{"compound": "LiMgPtGe", "space_group": "F-43m", "method": "r²SCAN", "minimum principal-axis plasma energy ħω_p,min [eV]": 6.44, "solar absorptance α_s (flat surface) [%]": 38, "negative of the ratio of the real to the imaginary part of the permittivity at 532 nm": 0.00, "reflectance at 532 nm [%]": 15, "T_vis (daylight, 10 nm thick film) [%]": 75, "532 nm reflectivity contrast between light polarizations [points]": 0}
{"compound": "Tl3Er", "space_group": "Pm-3m", "method": "PBEsol, Reuss's bound at 300 K", "Reuss-averaged bulk modulus at room temperature (PBEsol) [GPa]": 53}
{"compound": "NbS2Cl2", "space_group": "C2/m", "method": "r²SCAN+D4", "average volume per atom [Å^3/atom]": 22, "experimental value": "volume 21.90 Å³/atom (diffraction)"}
{"compound": "Th2SiO6", "space_group": "C2", "method": "r²SCAN+rVV10", "remark": "without LO-TO splitting", "highest Γ-point phonon frequency [cm-1]": 1018}